When K4CdP2 (space group R-3m) is calculated with PET-OMat-S (machine-learned potential), the atomic volume is 37 A^3/atom. We ran r2SCAN on rhombohedral lanthanum ruthenium aluminum oxide La2RuAlO6 (space group R-3) (-0.5% uniaxial strain along [0001]) and found that its density of states N(E) averaged over approximately EF ± 0.2 eV is 0.422 states/eV per atom, its spin polarisation near the Fermi level is -99.86 % and its largest on-site spin moment is 0.738 μB. When SnGe3 (space group C2/m) is calculated with r2SCAN (remark: doubtful), the density of states N(E) averaged over approximately EF ± 0.2 eV is 0.034 states/eV per atom. We ran HSE06 on an ultrathin sheet of gallium telluride GaTe (+1.6% biaxial strain in its plane) and found that its ionisation energy is 5.7 eV. We ran SCAN on tetragonal GePb3 (space group P-4m2) (at 3 GPa) (remark: doubtful) and found that its avg. Fermi velocity vF is 6.383 10⁵ m/s. Experiment gives unstrained Sn (I41/amd) a volume of 27.06 Å³/atom (298 K, diffraction). We ran LAK on tetragonal Sn (space group P4/nmm) (-1% uniaxial strain along [001]) and found that its atomic volume is 31 A^3/atom. Experimentally, Si (Fd-3m) has a volume of 20.02 Å³/atom (298 K, diffraction). When hexagonal diamond Si (space group P63/mmc) is calculated with LDA, the atomic volume is 20 A^3/atom. Measurements on Rb (Im-3m) find a shear modulus of 0.91 GPa (bcc, 298 K), a Young's modulus of 2.35 GPa (bcc), a C11 of 2.96 GPa (bcc) and a C12 of 2.44 GPa (bcc). We ran r2SCAN+D3(BJ)+SOC on bcc Rb and found that its density of states N(E) averaged over approximately EF ± 0.2 eV is 0.816 states/eV per atom, its avg. Fermi velocity vF is 8.219 10⁵ m/s, its Voigt–Reuss–Hill shear modulus is 1.05 GPa, its Hill-averaged Young's modulus is 2.81 GPa, its elastic stiffness c11 is 3.36 GPa and its elastic stiffness c12 is 2.52 GPa. When TiPdSi (space group F222) is calculated with revPBE, the density of states N(E) averaged over approximately EF ± 0.2 eV is 0.851 states/eV per atom. In experiments on SiO2 (P41212), the density is 2.3 g/cm³ (cristobalite, listed as specific gravity) and a = 4.957, c = 6.89 Å (α-cristobalite). When α-cristobalite SiO2 (space group P41212) is calculated with PBE, the density is 2.174 g/cc, the mean nearest-neighbor separation is 1.625 angstrom, the lattice parameter a is 5.084 angstrom, the c is 7.101 angstrom and the minimum pair distance r_min around Si sites is 1.625 angstrom. When Sc6GaN7 (space group R-3m) (on the lattice of Sc6InN7) is calculated with r2SCAN, the calculated direct gap Eg,dir is 1.585 eV. When PdIr3GeSi3 (space group Pm) is calculated with r2SCAN, the density of states N(E) averaged over approximately EF ± 0.2 eV is 0.214 states/eV per atom. We ran LDA on cubic BaSrZrPbO6 (space group F-43m) and found that its calculated direct gap Eg,dir is 2.511 eV. Measurements on unstrained LiGaO2 (Pna21) find a volume of 10.75 Å³/atom (diffraction). We ran SevenNet-l3i5+D3(BJ) (machine-learned potential) on tetragonal lithium gallium oxide LiGaO2 (space group P4/mmm) (-0.8% uniaxial strain along [001]) and found that its atomic volume is 8 A^3/atom. We ran PBEsol on hexagonal Ni-Ag-Cu-In compound Ni3AgCuIn (space group P-6m2) (at 5 GPa) and found that its lattice parameter a is 4.208 angstrom, its c is 5.035 angstrom, its density is 9.944 g/cc, its mean nearest-neighbor separation is 2.458 angstrom, its shortest bond length from Cu to its first coordination sphere is 2.429 angstrom and its maximum first-shell Cu–neighbour separation r_max is 2.735 angstrom. We ran PET-MAD-S 1.6 (machine-learned potential) on orthorhombic platinum molybdenum sulfide PtMoS4 (space group Imma) (remark: without LO-TO splitting) and found that its highest-frequency Γ mode without LO–TO splitting is 370 cm⁻¹. When tetragonal vanadium tantalum oxide VTaO4 (space group I-4m2) (no spin) is calculated with WC, the calculated bandgap energy is 0.0 eV. We ran PBE on hexagonal Ca2V12As4P3 (space group P-6) and found that its calculated band gap on the k-point mesh, which may exceed the true gap (0 if below 0.1 eV) is 0.00 eV. When tetragonal strontium tin bromide SrSnBr4 (space group P4/nmm) (at 3 GPa) is calculated with r2SCAN+rVV10, the volume change is -9.946 %. When hexagonal tungsten aluminum carbide W3AlC2 (space group P63/mmc) is calculated with PBEsol, the density of states N(E) averaged over approximately EF ± 0.4 eV is 0.637 states/eV per atom. We ran LDA on In3GaSe2S2 (space group P3m1) (remark: doubtful: the gap is so narrow that the bands may be inverted) and found that its hole eff. mass (directional harmonic avg.) is 0.113 m₀. Experimentally, BaFCl (P4/nmm) has a = 4.38, c = 7.23 Å (E01 type, X-ray diffraction) and a density of 4.51 g/cm³ (tetragonal, 291 K). When tetragonal BaFCl (space group P4/nmm) is calculated with PBEsol, the lattice parameter a is 4.341 angstrom, the c is 7.158 angstrom, the density is 4.722 g/cc, the mean nearest-neighbor separation is 2.803 angstrom, the shortest bond length from Ba to its first coordination sphere is 2.622 angstrom and the maximum first-shell Ba–neighbour separation r_max is 2.622 angstrom. When NaMn7O7F (space group P3m1) (-1.6% uniaxial strain along [0001]) is calculated with PBE (remark: not the ground state), the largest on-site spin moment is 4.011 μB, the strain-induced change in total energy is 0.595 meV atom⁻¹ and the σ_uniaxial (tensile > 0) is -0.748 GPa. When tetragonal CsSnClIBr (space group P4/mmm) is calculated with r2SCAN, the electron effective mass m* is 0.10 m₀. When K2ZrWS6 (space group P4/mmm) is calculated with r2SCAN (remark: doubtful: it includes the strain energy of another functional's geometry), the enthalpy of formation is -1.1 eV/atom. We ran PBE on trigonal Al3AsSb2 (space group P3m1) and found that its electron effective mass m* is 0.10 m₀. When Ga2AlN3 (space group Imm2) (+2% uniaxial strain along [010]) is calculated with PET-OMat-S (machine-learned potential), the atomic volume is 11 A^3/atom. When hexagonal cobalt rhodium arsenide CoRhAs (space group P-62m) is calculated with PBEsol, the magnetic moment is 0.4 μB/atom. When CdMgO2 (space group P3m1) is calculated with PBE, the min. optical phonon freq. at Γ (imag. as negative) is 94.63 cm⁻¹. When hexagonal niobium chromium silicide NbCrSi (space group P-62m) (on the lattice of NbCrGe) is calculated with PW91, the density of states N(E) averaged over approximately EF ± 0.2 eV is 0.550 states/eV per atom. We ran PBE+D3(BJ) on orthorhombic In2B4N3P3 (space group Amm2) (at 6 GPa) and found that its lattice parameter a is 5.911 angstrom, its cell length b is 3.157 angstrom, its c is 17.04 angstrom, its density is 4.260 g/cc, its mean nearest-neighbor separation is 1.686 angstrom and its shortest bond length from In to its first coordination sphere is 1.966 angstrom. When hexagonal Cd-Ga compound CdGa5 (space group P-6m2) is calculated with PBEsol, the enthalpy of formation is 0.0 eV/atom.